With PET-OMat-S (machine-learned potential), we obtain for MnFeAu4Zn2 (P4/mmm, tetragonal) a lowest ω_opt(Γ) (< 0 if imaginary) of 20.35 1/cm.
Calculations on In7P4As3 (R3m, rhombohedral) with DFT (r2SCAN) yield an E_f of -0.37 eV atom⁻¹.
With rev-vdW-DF2, we obtain for InB2N2As (Fmm2) a computed VBM–CBM gap of 0.00 eV.
Calculations on TiTaIrRu5 (Pmm2) (on the lattice of TiTaIrCo5) with DFT (r2SCAN) yield a Debye temperature derived from elastic moduli of 553.5 K.
With r²SCAN-L, we obtain for MgHgZn2Te4 (Ama2, orthorhombic) (remark: doubtful: it includes the strain energy of another functional's geometry) an E_f of -0.53 eV atom⁻¹.
Calculations on Gd3Co2Zn (P4/mmm, tetragonal) with PBEsol+DMFT yield a maximum PM-phase persistent d-shell moment of 0.421 μB, a largest instantaneous d-shell moment m_inst of 1.497 μB and a quasiparticle mass enhancement factor m*/mb of 1.656.
When BiOF (P4/nmm) is measured, the band gap is 3.93 eV (powder, diffuse reflectance). Calculations on bismuth oxyfluoride (BiOF) (R-3m, rhombohedral) with r²SCAN0 yield a computed direct gap Eg,dir of 5.573 eV.
Calculations on PbZn4S4Te (Imm2) with hybrid DFT (HSE06) yield a computed direct gap Eg,dir of 1.296 eV.
Calculations on RbErS2 (P63/mmc, hexagonal) with PET-OMat-S (machine-learned potential) (remark: without LO-TO splitting) yield a top zone-centre optical mode of 280 1/cm.
Calculations on Sc3SbIn2F14 (Imm2, orthorhombic) with DFT-PBEsol yield a strong optical absorption onset E_onset at 10 μm⁻¹ of 4.188 eV, an optical reflectivity at a wavelength of 589 nm of 9.423 %, a n(589 nm) of 1.886, an Im(ñ) at 589 nm of 0.000, a n(193 nm) of 1.595 and an Im(ñ) at 193 nm of 0.625.
With DFT-PBEsol, we obtain for Cd3Mg2Te5 (R3m, rhombohedral) an electron effective mass m* of 0.10 mₑ.
Calculations on Mg4GaSn5 (P4/mmm, tetragonal) with DFT (r2SCAN) yield a lattice parameter a of 3.333 angstrom, a c-axis length of 21.03 angstrom, a volumetric mass density of 5.406 g/cm³, an average nearest-neighbor distance ⟨dNN⟩ of 3.155 angstrom, a shortest bond length from Ga to its first coordination sphere of 3.153 angstrom and a longest center-to-vertex distance in the Ga coordination polyhedron of 3.333 angstrom.
With PET-OMat-S (machine-learned potential), we obtain for Sr2PbB3P3O15 (C2) (+1% uniaxial strain along [100]) an average volume per atom of 12.2 Å³ per atom.
Calculations on Mg4MnPd5 (P4/mmm) with DFT (r2SCAN) (remark: not the ground state) yield an average volume per atom of 15.6 Å³ per atom.
With hybrid DFT (HSE06), we obtain for ZnAl2SnO6 (R3) (R3 order with 46% unlike pairs) an energy measured from that of the R3 ordering with an unlike-pair fraction of 100% of -24.48 meV/atom.
With SOGGA11, we obtain for Pd3InSn2 (P-6m2) (at 1 GPa) a density of electronic states g(E) within roughly 0.2 eV on either side of the Fermi level of 0.476 states/eV per atom.